vdW-DF2 gives VSSe in Cm (in the ferromagnetic phase) a magnetization M of 0.31 Bohr magnetons per atom.
r²SCAN+rVV10 gives PbHgSe2 in P4/mmm a mean density of states in a window of roughly ±0.2 eV centred on E_F of 0.281 states/eV per atom.
DSH gives Sr4SeTe3 in Cmmm (-2.4% uniaxial strain along [100]) a calculated E_g (direct) of 2.872 eV.
r2SCAN gives BaBi2HfO6 in R3 (sheared by +2.25% between the [0001] and [1-100] axes) (remark: doubtful) a m_e* of 0.85 m_0.
HSE12 gives Hg4Se3S in Cc (remark: doubtful: it includes the strain energy of another functional's geometry) an energy per atom referenced to the Pm atomic arrangement of 0.899 meV atom⁻¹.
r²SCAN+rVV10 predicts that C3H6MoN2O6 in P21/m (under 4.5 GPa) has a volume of 8.8 A^3/atom. Measurements on C3H6MoN2O6 (P21/m) at ambient pressure find a volume of 10.82 Å³/atom (173 K, diffraction).
PBEsol predicts that CoAg2Cu2 in I4/mmm (+1% (001) biaxial strain) has a mean density of states in a window of roughly ±0.2 eV centred on E_F of 0.752 states/eV per atom, a DOS spin polarization near E_F of -60.60 %, a largest on-site spin moment of 1.456 μB, a M_orb for the most magnetic atomic species of 0.107 μB, a strain energy of 0.635 meV atom⁻¹ and a ⟨σ_∥⟩ (tension positive) of 0.708 GPa.
MN12-SX gives FeCl2F6 in R-3 (under 6 GPa) a largest on-site spin moment of 2.724 μB.
PBEsol gives ZnWN2 in P63mc (under 20 GPa) a mean density of states in a window of roughly ±0.2 eV centred on E_F of 0.023 states/eV per atom.
PBEsol predicts that In4AlAs4Sb in Imm2 has a lowest q = 0 optical phonon frequency ν_opt (minus sign if imaginary) of 34.14 cm⁻¹.
GFN1-xTB (tight binding) gives Ti2Pt3S4Se6 in P3m1 a calculated E_g (direct) of 0.181 eV.
rev-vdW-DF2 gives GaSeBr7 in Pc (-1% uniaxial strain along [100]) a harmonic average of the effective mass of holes over crystal directions of 2.562 m_0.
PBEsol+SOC gives MnTiBr6 in R-3 a largest on-site spin moment of 4.312 μB and a largest single-atom μ_orb (magnitude) of 0.013 μB.
HSE06 gives Mg3ZnSTeSe2 in Amm2 a calculated E_g (direct) of 1.842 eV and a harmonic average of the effective mass of holes over crystal directions of 0.472 m_0.
HISS gives CsCl-type CoGa (under 10 GPa) a mean density of states in a window of roughly ±0.2 eV centred on E_F of 0.230 states/eV per atom and a ⟨v_F⟩ of 4.012 10⁵ m/s.
PBEsol gives Ni2AuIn in P4/mmm (+0.75% (100) biaxial strain) a volume of 14.2 A^3/atom.
r²SCAN+rVV10 gives Co2CuAl3 in P4/mmm (+0.75% (100) biaxial strain) a volume of 11.8 A^3/atom.
BEEF-vdW predicts that TaMoN in P4/nmm (under 3 GPa) has a volume of 12.4 A^3/atom. In the lab, TaMoN (P4/nmm) at ambient pressure shows a volume of 12.34 Å³/atom (diffraction).
PBEsol predicts that NpCo2Ge2 in I4/mmm has a volume of 15.2 A^3/atom.
PBE+U gives PtFeGe2O6 in Cmmm a lattice parameter a of 7.244 angstrom, a b-axis length of 10.01 angstrom and a unit-cell parameter c of 2.987 angstrom.
r2SCAN gives Cu3NS4 in I-42m a mean density of states in a window of roughly ±0.2 eV centred on E_F of 0.295 states/eV per atom.
vdW-DF predicts that RuIr3O8 in Immm (-1% (100) biaxial strain) has a mean density of states in a window of roughly ±0.4 eV centred on E_F of 0.503 states/eV per atom, a strain energy of 2.962 meV atom⁻¹ and a ⟨σ_∥⟩ (tension positive) of -4.479 GPa.
r²SCAN-L gives HgClI in P21/m a harmonic average of the effective mass of holes over crystal directions of 1.224 m_0.
LC-ωPBE gives GaAl4As4Sb in Imm2 (+1.5% (001) biaxial strain) (remark: doubtful: the k-mesh, or the interpolation on it, may be too coarse) a calculated band-gap energy of 7.12 eV.